Calculated properties

At the PBEsol level, neutral $\mathrm{V_{Zn}}$ (site 1 of 6) in Zn$_{3}$S$_{2}$Se [Cm] (periodic cell with 36 atoms) (remark: doubtful) shows a net spin moment of the cell of 0.033 μB.
At the PBEsol level, chalcopyrite Ga$_{0.5}$Al$_{0.5}$P (110) (d$_{slab}$ = 3.9 Å) shows a mean distance to the nearest neighbour of 2.286 Å, a distance between the film's outermost nuclei of 2.345 Å and a shortest distance between two atoms of 2.280 Å.
As measured, K2Sn2O3 (R-3m) has a density of 3.98 g/cm³ (rhombohedral) and a = 6.001, c = 14.327 Å (single crystal, single-crystal X-ray diffraction). According to PBEsol, rhombohedral K$_{2}$Sn$_{2}$O$_{3}$ has a density of 4.092 g/cm³, a mean distance to the nearest neighbour of 2.309 Å, a lattice constant a of 6.025 Å, a lattice constant c of 14.08 Å and a mean distance from K to its 6 nearest neighbours of 2.967 Å.
At the r²SCAN+D3(BJ) level, $\mathrm{Nb_{Ta}}$ (site 2 of 2) in ordered Hf$_{0.5}$Zr$_{0.5}$TaTe$_{4}$ [P2/m] (on 1 of 4 sublattice sites) shows a substitution energy of -0.36 eV.